Calculations on monoclinic Fe3O4 (ferroferric oxide) (space group C2/m) (pH: 7) with a Pourbaix diagram (r²SCAN+U, with tabulated energies of ions and oxides) yield an energy above the Pourbaix hull at pH = 7 and E = 1.23 V of 0.15 eV/atom, a mole fraction of constituent elements other than O and H leached or evolved as gas at 1.23 V, pH 7 of 0.0 % and a volume ratio of oxygen-containing solid products to the parent phase at pH 7 and 1.23 V of 1.0.

Calculations on hexagonal NbIrBe (space group P-62m) (pH: 7) with a Pourbaix diagram (r²SCAN, with tabulated energies of ions and oxides) yield an energy above the Pourbaix hull at pH = 7 and E = 1.23 V of 5.09 eV/atom, a mole fraction of constituent elements other than O and H leached or evolved as gas at 1.23 V, pH 7 of 0.0 % and a volume ratio of oxygen-containing solid products to the parent phase at pH 7 and 1.23 V of 2.2.

Calculations on orthorhombic Cs3CuO3 (space group Cmcm) (pH: 7) with a Pourbaix diagram (r²SCAN, with tabulated energies of ions and oxides) yield an energy above the Pourbaix hull at pH = 7 and E = 1.23 V of 0.93 eV/atom, a mole fraction of constituent elements other than O and H leached or evolved as gas at 1.23 V, pH 7 of 75 % and a volume ratio of oxygen-containing solid products to the parent phase at pH 7 and 1.23 V of 0.1.

With a Pourbaix diagram (r²SCAN+U, with tabulated energies of ions and oxides), we obtain for monoclinic CoCrO(AsO4) (space group C2/c) (pH: 7) an energy above the Pourbaix hull at pH = 7 and E = 1.23 V of 0.19 eV/atom, a mole fraction of constituent elements other than O and H leached or evolved as gas at 1.23 V, pH 7 of 67 % and a volume ratio of oxygen-containing solid products to the parent phase at pH 7 and 1.23 V of 0.3.

With a Pourbaix diagram (r²SCAN, with tabulated energies of ions and oxides), we obtain for rhombohedral Ba4Cu3WO12 (space group R-3m) (pH: 7) an energy above the Pourbaix hull at pH = 7 and E = 1.23 V of 0.26 eV/atom, a mole fraction of constituent elements other than O and H leached or evolved as gas at 1.23 V, pH 7 of 62 % and a volume ratio of oxygen-containing solid products to the parent phase at pH 7 and 1.23 V of 0.2.

With a Pourbaix diagram (r²SCAN+U, with tabulated energies of ions and oxides), we obtain for rhombohedral FeF3 (space group R-3c) (pH: 7) an energy above the Pourbaix hull at pH = 7 and E = 1.23 V of 0.38 eV/atom, a mole fraction of constituent elements other than O and H leached or evolved as gas at 1.23 V, pH 7 of 75 % and a volume ratio of oxygen-containing solid products to the parent phase at pH 7 and 1.23 V of 0.5.

With a Pourbaix diagram (r²SCAN+U, with tabulated energies of ions and oxides), we obtain for tetragonal CsFeO2 (space group I-42d) (pH: 7) an energy above the Pourbaix hull at pH = 7 and E = 1.23 V of 0.37 eV/atom, a mole fraction of constituent elements other than O and H leached or evolved as gas at 1.23 V, pH 7 of 50 % and a volume ratio of oxygen-containing solid products to the parent phase at pH 7 and 1.23 V of 0.3.

Calculations on Pb3Tc4O12 (space group P4/mmm) (pH: 7) with a Pourbaix diagram (r²SCAN, with tabulated energies of ions and oxides) yield an energy above the Pourbaix hull at pH = 7 and E = 1.23 V of 0.44 eV/atom, a mole fraction of constituent elements other than O and H leached or evolved as gas at 1.23 V, pH 7 of 57 % and a volume ratio of oxygen-containing solid products to the parent phase at pH 7 and 1.23 V of 0.5.